- Pb2V2O5(SeO3)2 (space group P-1): revPBE+D3 (remark: D3 may have made this false) volume 14.6 Å³/atom [measured: volume 14.04 Å³/atom (293 K, diffraction)]
- chalcopyrite ZnGeAs2 (space group I-42d): vdW-DF-cx volume 22.5 Å³/atom [measured: volume 22.40 Å³/atom (diffraction)]
- Ti3GeC2 (space group P63/mmc): vdW-DF-cx formation energy -0.96 eV/atom
- La10OSe14 (space group I4_1/acd): r2SCAN+D3 formation energy -2.48 eV/atom
- ilmenite FeTiO3: HSE06+D3 (remark: D3 may have made this false; near a switch in D3) isotropic shear modulus 69.2 GPa, isotropic Young's modulus 186 GPa, isotropic Poisson's ratio 0.343, elastic constant C11 335 GPa, elastic constant C12 181 GPa, elastic constant C13 128 GPa
- alpha-quartz GeO2: vdW-DF2 volume 14.6 Å³/atom [measured: volume 13.54 Å³/atom (298 K, diffraction)]
- skutterudite CoP3: vdW-DF-cx volume 14.1 Å³/atom [measured: volume 14.33 Å³/atom (diffraction)]
- alpha-CdSO4: r2SCAN0 lattice constant a 6.533 Å, lattice constant b 4.699 Å, lattice constant c 4.724 Å [measured: a = 6.558, b = 4.698, c = 4.719 Å (diffraction, on the paper's own axes)]